potassium hexafluorohafnate [Fm3̄m] by r2SCAN → shear elastic modulus 7 GPa, Young's modulus E 17 GPa
potassium trichlorostannate [Pm3̄m] by r²SCAN+rVV10 → volume 33.1 Å³/atom
RhCrTi₂ [Fm3̄m], (111) face by r2SCAN → work function 3.54 eV
Co₆MoTa [P6̄m2] by r2SCAN → volumetric mass density 11.12 g/cm^3, E_hull (compound itself excluded from the hull) 73 meV/atom, E_coh per atom 5.23 eV per atom, DOS at the Fermi level 0.57 per eV per atom
CuDy₂Ge₄O₁₂ [P1̄] by r2SCAN (remark: 4f moments left out; the magnetic order is undecided) → magnetic moment 0.05 μ_B/atom
Al₃Co₂ [P3̄m1] by r2SCAN (remark: the magnetic order is undecided) → largest local moment 0.54 Bohr magnetons, magnetisation μ0M 0.18 T, absolute spin polarisation at the Fermi level 35 %, ferromagnetic stabilization energy relative to the lowest competing magnetic order 3 meV per magnetic atom
Al₃Mn [I4/mmm] by r2SCAN → bulk modulus B0 80 GPa
InAgI₄ [P2/c] by r²SCAN+rVV10 (remark: the crystal is unstable) → ΔE for release of solid I 0.28 eV per I atom
silver gallium oxide [Pna2₁] by r2SCAN → bulk modulus B0 113 GPa; vs lab value: AgGaO2 (delafossite, R-3m): bulk modulus = 172 GPa (powder, high-pressure X-ray diffraction)
Th2Ni2Pd [P4/mbm] by derived from the RPA on the volume (on r²SCAN's orbitals) → thorium mass per unit volume (RPA) 7.71 g/cm^3
cobalt carbonate [R3̄c] by r2SCAN → volume 9.2 Å³/atom; vs lab value: volume = 9.37 Å³/atom (diffraction)
ordered ScSe₀.₂₅S₀.₇₅ [Cmmm] by r2SCAN → excess of the DOS just below EF over the DOS just above EF -8 %, smaller of the densities of states just below and just above the Fermi level 0.45 per eV per atom
Y2CuGe4O12 [P-1] by r²SCAN+U+rVV10 → shear elastic modulus 45 GPa, Young's modulus E 116 GPa
Fe3GaGe2 [P6/mmm] by r2SCAN → bulk modulus B0 128 GPa
AlSbO3 [R-3] by r²SCAN+rVV10 → volumetric mass density 4.70 g/cm^3, E_hull (compound itself excluded from the hull) 1 meV/atom, E_coh per atom 5.43 eV per atom
anti-Ruddlesden-Popper Sr₄Sb₂O [I4/mmm] by HSE06 → calculated band gap 1.54 eV
Pt₄Ni [I4/m] by r2SCAN → largest local moment 1.05 Bohr magnetons, magnetisation μ0M 0.40 T, absolute spin polarisation at the Fermi level 43 %, ferromagnetic stabilization energy relative to the lowest competing magnetic order 31.5 meV per magnetic atom
Sr3NpO6 [R-3] by r2SCAN → volumetric mass density 5.71 g/cm^3, E_hull (compound itself excluded from the hull) -36 meV/atom, E_coh per atom 5.94 eV per atom
bis(pentafluorophenyl) telluride [P2₁] by r²SCAN+D4 → shear elastic modulus 4 GPa, Young's modulus E 11 GPa
GaSrGe [P6₃/mmc] by r2SCAN → volumetric mass density 5.11 g/cm^3, E_hull (compound itself excluded from the hull) -11 meV/atom, E_coh per atom 3.47 eV per atom, DOS at the Fermi level 0.33 per eV per atom
calcium nitride bromide [R3̄m] by r2SCAN → volumetric mass density 3.55 g/cm^3, E_hull (compound itself excluded from the hull) -126 meV/atom, E_coh per atom 4.21 eV per atom
Al₂PbO₅ [Cmcm] by HSE06 → calculated smallest direct gap 3.28 eV
ZrFeSbO₆ [P4₂nm] by r²SCAN+U → magnetic moment 0.00 μ_B/atom
PbNaF₃ [R3c] by HSE06 → calculated smallest direct gap 5.78 eV
BaCa2P2 [P-3m1] by r²SCAN+rVV10 → shear elastic modulus 25 GPa, Young's modulus E 63 GPa
lithium manganese oxide [I4₁/amd], along: 1 1 0 by r2SCAN → theoretical tensile strength 23.8 GPa, critical tensile strain εc at peak stress 28 %
Ni2GaAs [P21/c], (210) surface, no spin by r2SCAN → E_surf 1.19 J m-2
ZrSe₂S [P2₁/m] by HSE06 → calculated band gap 1.28 eV
ZrRhSb [F-43m] by r²SCANh → calculated band gap 1.71 eV
CuZrSiAs [P4/nmm] by r2SCAN → shear elastic modulus 83 GPa, Young's modulus E 205 GPa
NbZr₄Te₄ [I4/m] by r2SCAN → magnetic moment 0.00 μ_B/atom
scandium aluminate perovskite by G0W0 from r²SCAN → smallest vertical quasi-particle gap at the G₀W₀ level with an r²SCAN reference 7.85 eV, minimum direct gap minus fundamental gap from G0W0 on top of r2SCAN 0.15 eV